DFT results

Rh2Co4AlGa5 [I4/mmm] | DFT (r2SCAN) | magnetic moment: 0.17 μB per atom
Pb3FeNb2O9 [P-3m1], on the lattice of Ba3FeNb2O9 | MS0 | magnetic moment: 0.27 μB per atom
Ru2Co [P6_3/mmc] | DFT-PBEsol | magnetic moment: 0.38 μB per atom
rhombohedral LaFeO3, +2.4% biaxial strain in the (0001) plane | sX-LDA | magnetic moment: 1.00 μB per atom; vs experiment: unstrained LaFeO3 (orthorhombic perovskite, Pnma): saturation moment per atom = 0.0088 μB (single crystal, in a saturating field, weak ferromagnetic moment of canted antiferromagnet, bulk)
KGdTe2 [R-3m], +1.6% uniaxial strain along [0001] | DFT-PBEsol | magnetic moment: 1.75 μB per atom
NaDyS2 [R-3m] | TM | magnetic moment: 1.25 μB per atom
RhMn [Pm-3m] | HSE12s | magnetic moment: 2.59 μB per atom
NbVCN [P-6m2] | DFT (r2SCAN) | magnetic moment: 0.20 μB per atom
Fe3Ag3O4 [R-3m], on the lattice of Ag3Au3O4 | DFT (r2SCAN) | magnetic moment: 1.10 μB per atom
tetragonal Fe2B [I4/mcm], at 16 GPa | DFT (LDA) | magnetic moment: 1.20 μB per atom; vs experiment: Fe2B (I4/mcm) at ambient pressure: saturation moment per atom = 1.27 μB (extrapolated to 0 K)
Ag2Pd2Ni [P2/m] | AM05+SOC | magnetic moment: 0.13 μB per atom
VPb2I6 [C2/m] | rVV10 | magnetic moment: 0.33 μB per atom
Cu2Co2PtNi [P4/mmm] | hybrid DFT (HSE06) | magnetic moment: 0.95 μB per atom
LaEuPd6Au4 [Immm] | hybrid DFT (HSE06) | magnetic moment: 0.58 μB per atom
IrPt2Ni [Pmmm] | DFT (r2SCAN) | magnetic moment: 0.38 μB per atom
Sr2CuAgF8 [Fmmm] | r²SCAN+D3(BJ) | magnetic moment: 0.17 μB per atom
Co2B [I4/mcm], at 8 GPa | HSE12s (remark: doubtful: it relaxed to a cell whose proportions differ from the given one's by over 8%) | magnetic moment: 1.25 μB per atom; vs experiment: Co2B (I4/mcm) at ambient pressure: saturation moment per atom = 0.5222 μB (single crystal, easy-axis spontaneous magnetization from Arrott-Belov plots)
TaCo [Pm-3m] | DFT (r2SCAN) (remark: not the ground state) | magnetic moment: 0.92 μB per atom
Mn2CoZn [P4mm] | hybrid DFT (HSE06) | magnetic moment: 2.67 μB per atom
CoNi3F4Br4 [Cm] | hybrid DFT (HSE06) (remark: not the ground state) | magnetic moment: 0.75 μB per atom
Ti2CrMn2Fe [C2/m], on the lattice of Zr2CrMn2Fe | DFT-PBEsol (remark: doubtful) | magnetic moment: 0.47 μB per atom
L12 VPd3, +2.4% biaxial strain in the (111) plane | DFT-PBEsol (remark: not the ground state) | magnetic moment: 0.31 μB per atom
Fe2CoPt2Ni [P4mm] | PBEsol+SOC | magnetic moment: 1.48 μB per atom
NaFeTiS4 [Cm], at 2.5 GPa | DFT (r2SCAN) (remark: doubtful: the cell isn't fully relaxed) | magnetic moment: 0.14 μB per atom
Mn3Fe5 [R32] | hybrid DFT (HSE06) | magnetic moment: 3.35 μB per atom
PtNO2F6 [Cmmm] | r²SCAN+rVV10 | magnetic moment: 0.10 μB per atom
GdTaO4 [P2/c] | OFR2 | magnetic moment: 1.17 μB per atom; vs experiment: GdTaO4 (C2/c): saturation moment per atom = 1.147 μB (powder, saturating magnetisation at 2 K and 9 T)
ZnMoF6 [R-3] | HISS | magnetic moment: 0.25 μB per atom
NbRuFe4 [F-43m] | TPSS | magnetic moment: 1.37 μB per atom
Mn4Co4BiSb3 [P-43m] | DFT-PBEsol | magnetic moment: 1.00 μB per atom
CaNi4O8 [R-3m], -1% uniaxial strain along [0001] | HISS | magnetic moment: 0.15 μB per atom
FeNi4 [Immm] | SCAN | magnetic moment: 1.15 μB per atom; vs experiment: Fe0.2Ni0.8 (alloy, Fm-3m): saturation moment per atom = 1.03 μB (magnetisation)